Simulation summary

In experiments on TaP (I41md), the band gap is 0 eV (metallic, no gap). When TaP (I4₁md) is calculated with HISS, the theoretical band gap is 0.00 eV.

We ran hybrid DFT (HSE06) on NiCN₂ (P-6m2) (4 GPa) and found that its magnetic moment is 0.00 μB/atom.